Q: What does PET-OMat-S (machine-learned potential) give for cubic MgAg2Sc (Fm-3m, cubic)?
A: The polycrystalline longitudinal sound velocity is 4.116 km s⁻¹, the transverse acoustic velocity vT in polycrystalline form is 1.947 km s⁻¹ and the elastic Debye temperature θD is 243.1 K.

Q: What does rev-vdW-DF2 give for cubic K2CuPCl6 (Fm-3m, cubic)?
A: The polycrystalline longitudinal sound velocity is 4.703 km s⁻¹, the transverse acoustic velocity vT in polycrystalline form is 2.442 km s⁻¹ and the elastic Debye temperature θD is 283.5 K.

Q: What does MACE-MPA-0 (machine-learned potential) give for cubic BaSnSO6 (F-43m, cubic)?
A: The polycrystalline longitudinal sound velocity is 6.554 km s⁻¹, the transverse acoustic velocity vT in polycrystalline form is 3.986 km s⁻¹ and the elastic Debye temperature θD is 559.2 K.

Task: estimate the PBE result for skutterudite RhSb3.
Answer: polycrystalline longitudinal sound velocity 4.574 km s⁻¹, transverse acoustic velocity vT in polycrystalline form 2.626 km s⁻¹ and elastic Debye temperature θD 294.3 K

Q: What does SevenNet-l3i5 (machine-learned potential) give for cubic Mn2SiO4 (Fd-3m, cubic) (remark: not the ground state)?
A: The polycrystalline longitudinal sound velocity is 7.265 km s⁻¹, the transverse acoustic velocity vT in polycrystalline form is 3.172 km s⁻¹ and the elastic Debye temperature θD is 478.8 K.
In experiments on Mn2SiO4 (Pnma), the Debye temperature is 535 K (300 K, from elastic constants, derived from measured elastic moduli at T). In experiments on Mn2SiO4 (olivine, Pnma), the longitudinal speed of sound is 6.988 km/s (single crystal, 298 K, Hill average of single-crystal constants, resonance) and the transverse speed of sound is 3.636 km/s (single crystal, 298 K, Hill average of single-crystal constants, resonance).

Q: What does PBEsol give for rock-salt GeS (Fm-3m, cubic)?
A: The polycrystalline longitudinal sound velocity is 5.610 km s⁻¹, the transverse acoustic velocity vT in polycrystalline form is 3.425 km s⁻¹ and the elastic Debye temperature θD is 422.1 K.

Task: estimate the PBEsol result for rock-salt SnSe.
Answer: polycrystalline longitudinal sound velocity 3.803 km s⁻¹, transverse acoustic velocity vT in polycrystalline form 2.074 km s⁻¹ and elastic Debye temperature θD 231.8 K
Measurements on SnSe (Pnma) find a transverse speed of sound of 1250 m/s (ultrasonic pulse echo). Measurements on SnSe (orthorhombic distorted rock salt, Pnma) find a Debye temperature of 188 K (300 K). Measurements on SnSe (α, Pnma) find a longitudinal speed of sound of 2717 m/s.

Q: What does PBEsol give for cubic Pd3Sn (Pm-3m, cubic) (lattice parameters set to Ti3Sn values)?
A: The polycrystalline longitudinal sound velocity is 3.838 km s⁻¹, the transverse acoustic velocity vT in polycrystalline form is 1.973 km s⁻¹ and the elastic Debye temperature θD is 254.1 K.

Task: estimate the MACE-MPA-0 (machine-learned potential) result for ScPt3 (Pm-3m) (on the lattice of ScGa3).
Answer: polycrystalline longitudinal sound velocity 3.891 km s⁻¹, transverse acoustic velocity vT in polycrystalline form 2.094 km s⁻¹ and elastic Debye temperature θD 267.7 K

Q: What does MACE-MPA-0 (machine-learned potential) give for VPtSi (F-43m)?
A: The polycrystalline longitudinal sound velocity is 5.099 km s⁻¹, the transverse acoustic velocity vT in polycrystalline form is 2.103 km s⁻¹ and the elastic Debye temperature θD is 280.4 K.

Q: What does r2SCAN give for cubic antiperovskite Sr3PbO?
A: The polycrystalline longitudinal sound velocity is 4.101 km s⁻¹, the transverse acoustic velocity vT in polycrystalline form is 2.574 km s⁻¹ and the elastic Debye temperature θD is 278.9 K.

Task: estimate the PBEsol result for B2 FeRh (Pm-3m, cubic).
Answer: polycrystalline longitudinal sound velocity 5.817 km s⁻¹, transverse acoustic velocity vT in polycrystalline form 2.927 km s⁻¹ and elastic Debye temperature θD 414.0 K

Task: estimate the PBE result for HgTe (F-43m).
Answer: polycrystalline longitudinal sound velocity 2.637 km s⁻¹, transverse acoustic velocity vT in polycrystalline form 1.302 km s⁻¹ and elastic Debye temperature θD 130.4 K
In experiments on it, the longitudinal speed of sound is 2.76 km/s (298 K) and the Debye temperature is 142 K (sphalerite, 0 K).

Task: estimate the MACE-MPA-0 (machine-learned potential) result for TaO2 (Pa-3) (on the lattice of RuO2).
Answer: polycrystalline longitudinal sound velocity 6.439 km s⁻¹, transverse acoustic velocity vT in polycrystalline form 1.971 km s⁻¹ and elastic Debye temperature θD 310.0 K

Task: estimate the PET-OMat-S (machine-learned potential) result for rock-salt TiN.
Answer: polycrystalline longitudinal sound velocity 9.508 km s⁻¹, transverse acoustic velocity vT in polycrystalline form 5.357 km s⁻¹ and elastic Debye temperature θD 834.1 K
As measured, it has a longitudinal speed of sound of 9.4 km/s (Brillouin scattering), a transverse speed of sound of 5.72 km/s (Brillouin scattering) and a Debye temperature of 636 K (B1, calorimetric, computed per mole of metal atoms only, low-temperature specific heat).

Q: What does MACE-MPA-0 (machine-learned potential) give for cubic Ba2OsGaO6 (Fm-3m, cubic) (remark: not the ground state)?
A: The polycrystalline longitudinal sound velocity is 5.276 km s⁻¹, the transverse acoustic velocity vT in polycrystalline form is 2.849 km s⁻¹ and the elastic Debye temperature θD is 398.9 K.

Q: What does LDA give for cubic Ca3ZnO4 (Pm-3m, cubic)?
A: The polycrystalline longitudinal sound velocity is 7.691 km s⁻¹, the transverse acoustic velocity vT in polycrystalline form is 4.506 km s⁻¹ and the elastic Debye temperature θD is 643.9 K.

Q: What does MACE-MPA-0 (machine-learned potential) give for cubic SnMg3Hf4O12 (Im-3, cubic)?
A: The polycrystalline longitudinal sound velocity is 6.437 km s⁻¹, the transverse acoustic velocity vT in polycrystalline form is 3.545 km s⁻¹ and the elastic Debye temperature θD is 512.4 K.

Q: What does PW91 give for L12 ScIn3?
A: The polycrystalline longitudinal sound velocity is 3.478 km s⁻¹, the transverse acoustic velocity vT in polycrystalline form is 1.738 km s⁻¹ and the elastic Debye temperature θD is 202.9 K.

Q: What does SevenNet-0 (machine-learned potential) give for GdScFe4 (F-43m)?
A: The polycrystalline longitudinal sound velocity is 4.048 km s⁻¹, the transverse acoustic velocity vT in polycrystalline form is 1.986 km s⁻¹ and the elastic Debye temperature θD is 268.1 K.

Task: estimate the r2SCAN+rVV10 result for beta-HgS (F-43m, cubic) (lattice parameters set to CdS values).
Answer: polycrystalline longitudinal sound velocity 3.312 km s⁻¹, transverse acoustic velocity vT in polycrystalline form 1.221 km s⁻¹ and elastic Debye temperature θD 140.9 K
In experiments on unstrained HgS (cinnabar, P3121), the longitudinal speed of sound is 2.4 km/s and the transverse speed of sound is 1.27 km/s. In experiments on unstrained HgS (phase not stated), the Debye temperature is 152 K (calorimetric, extrapolated to 0 K).

Task: estimate the SevenNet-l3i5 (machine-learned potential) result for Cu3Au-type TaIr3.
Answer: polycrystalline longitudinal sound velocity 4.848 km s⁻¹, transverse acoustic velocity vT in polycrystalline form 2.346 km s⁻¹ and elastic Debye temperature θD 317.2 K

Task: estimate the rSCAN result for cubic Ca3PbSe (Pm-3m, cubic) (under an applied pressure of 1 GPa) (remark: doubtful: differences from other cells or methods may come from unequal k-meshes, smearings or other settings).
Answer: polycrystalline longitudinal sound velocity 4.044 km s⁻¹, transverse acoustic velocity vT in polycrystalline form 2.421 km s⁻¹ and elastic Debye temperature θD 250.9 K

Q: What does PBEsol give for half-Heusler YNiBi (F-43m, cubic)?
A: The polycrystalline longitudinal sound velocity is 4.250 km s⁻¹, the transverse acoustic velocity vT in polycrystalline form is 2.465 km s⁻¹ and the elastic Debye temperature θD is 291.8 K.

Q: What does PET-OMat-S (machine-learned potential) give for cubic TaN (Fm-3m, cubic) (lattice parameters set to ZrN values)?
A: The polycrystalline longitudinal sound velocity is 4.630 km s⁻¹, the transverse acoustic velocity vT in polycrystalline form is 2.015 km s⁻¹ and the elastic Debye temperature θD is 294.9 K.

Q: What does PBE give for In2AsSb (P-4m2) (remark: doubtful: the k-mesh, or the interpolation on it, may be too coarse)?
A: The polycrystalline longitudinal sound velocity is 3.572 km s⁻¹, the transverse acoustic velocity vT in polycrystalline form is 1.922 km s⁻¹ and the elastic Debye temperature θD is 198.8 K.

Q: What does PBE give for CdO (Fm-3m)?
A: The polycrystalline longitudinal sound velocity is 4.870 km s⁻¹, the transverse acoustic velocity vT in polycrystalline form is 2.361 km s⁻¹ and the elastic Debye temperature θD is 330.4 K.
When it is measured, the Debye temperature is 255 K (NaCl structure, diffraction, neutral-atom scattering factors, X-ray Debye-Waller factors).

Task: estimate the LDA result for cubic RuGe (Pm-3m, cubic).
Answer: polycrystalline longitudinal sound velocity 5.776 km s⁻¹, transverse acoustic velocity vT in polycrystalline form 2.782 km s⁻¹ and elastic Debye temperature θD 393.8 K

Q: What does PBEsol give for cubic HgSe (F-43m, cubic) (lattice parameters set to HgS values)?
A: The polycrystalline longitudinal sound velocity is 3.350 km s⁻¹, the transverse acoustic velocity vT in polycrystalline form is 0.815 km s⁻¹ and the elastic Debye temperature θD is 94.06 K.
Experiment gives unstrained HgSe (F-43m) a Debye temperature of 151 K.

Q: What does PET-OMat-S (machine-learned potential) give for cubic CoPtNi6 (Fm-3m, cubic)?
A: The polycrystalline longitudinal sound velocity is 5.455 km s⁻¹, the transverse acoustic velocity vT in polycrystalline form is 2.948 km s⁻¹ and the elastic Debye temperature θD is 433.9 K.

Q: What does PET-OMAD-S (machine-learned potential) give for cubic KF (Fm-3m, cubic)?
A: The polycrystalline longitudinal sound velocity is 4.628 km s⁻¹, the transverse acoustic velocity vT in polycrystalline form is 2.636 km s⁻¹ and the elastic Debye temperature θD is 328.6 K.
As measured, it has a longitudinal speed of sound of 4.641 km/s (298 K), a transverse speed of sound of 2.587 km/s (298 K) and a Debye temperature of 335 K (from measurements near half the Debye temperature).

Task: estimate the PET-OMat-S (machine-learned potential) result for A15 Nb3Ge (Pm-3n, cubic).
Answer: polycrystalline longitudinal sound velocity 5.383 km s⁻¹, transverse acoustic velocity vT in polycrystalline form 2.727 km s⁻¹ and elastic Debye temperature θD 352.0 K
As measured, it has a longitudinal speed of sound of 5.78 km/s (300 K), a transverse speed of sound of 2.9 km/s (300 K) and a Debye temperature of 302 K (calorimetric, crystalline, low-temperature limit).